Compound & Symmetry & Case & Theory & Remark & Result & experimental value \\
\hline
GeSc2Se2S2 & Imm2 & - & r2SCAN & - & theoretical band gap 0.76 eV & - \\
NiMoSi & - & (110)-oriented film, ≈10-Å-thick layer with the outermost Mo substituted by Cr, indices in the ordered crystal's lattice basis & PBE & - & average nearest-neighbor distance 2.354 Å; vertical height h between the lowest and highest atoms 8.088 Å; dNN between a substituted site and the rest of the film 2.455 Å & - \\
Al5Ag2 & R-3m & - & PET-MAD-S 1.6 (machine-learned potential) & - & Voigt–Reuss–Hill shear modulus 31.61 GPa; Young's modulus (Voigt–Reuss–Hill average) 84.64 GPa; c11 133.2 GPa; c12 63.84 GPa; c13 63.23 GPa; c33 141.7 GPa & - \\
C & - & B substituting for C in a sheet, under +3.2% of biaxial strain in its plane, 1 in 32 & HSE03 & - & theoretical energy of the lowest unoccupied state relative to the highest occupied state 0.000 eV; total magnetic moment per cell 1 μB; maximum site-projected spin moment 0.123 μB & - \\
hcp Ag & P6_3/mmc & - & PET-OMAD-S (machine-learned potential) & - & atomic volume 16.6 A^3/atom & volume 17.81 Å³/atom (diffraction) \\
Pb2Si4C5Ge & Cm & - & PET-OMAD-S (machine-learned potential) & doubtful: the cells may differ in a second way, such as a distortion that only some of them made, so their differences needn't come from the stated change & atomic volume 17.4 A^3/atom & - \\
Mg6P3BrCl2 & R32 & - & PBE+D3(BJ) & - & hole eff. mass (directional harmonic avg.) 0.640 m_e & - \\
MoW2GeSi5 & Fmm2 & (010)-oriented surface, 13.6 Å thin film & LDA & - & average nearest-neighbor distance 2.533 Å; height difference between the highest and lowest nuclei in the film 11.49 Å; closest atom–atom distance 2.493 Å & - \\
WS2 & - & P_S center in a sheet, 1 out of 24 & PBE & - & unit cell dimension a 3.191 Å; vertical height h between the lowest and highest atoms 3.216 Å; mean dopant-site bond length (CN = 3) 2.455 Å; relative change in area per atom 0.308 % & - \\
W2SSe2Te & P3m1 & - & rev-vdW-DF2 & - & unit cell dimension a 3.324 Å; lattice parameter c 26.37 Å & - \\
Mo4SeS3Te4 & - & 2D slab & PBEsol & doubtful & ionization potential 5.82 eV & - \\
ScSnSbTe4 & - & v_Te (q = 0) center (next to 3 Sb) in a sheet, 28-atom host supercell & HSE06 & - & theoretical energy of the lowest unoccupied state relative to the highest occupied state 0.000 eV & - \\
PbI2 & - & 2D slab & revPBE & - & ionization potential 6.38 eV & - \\
beta-Pt2Si & - & (10-10)-oriented surface, 16.9 Å thin film & vdW-DF2 & - & density of states within about 0.2 eV of the Fermi energy 0.233 states/eV per atom & - \\
Al3In2PAs4 & Imm2 & (010)-oriented surface, 4.1 Å thin film & PBE & - & EA 3.42 eV & - \\
beta-Co & - & (001)-oriented surface, 14.0 Å thin film & PBEsol & - & vacuum work function 4.77 eV & Co (fcc, Fm-3m): work function 5 eV \\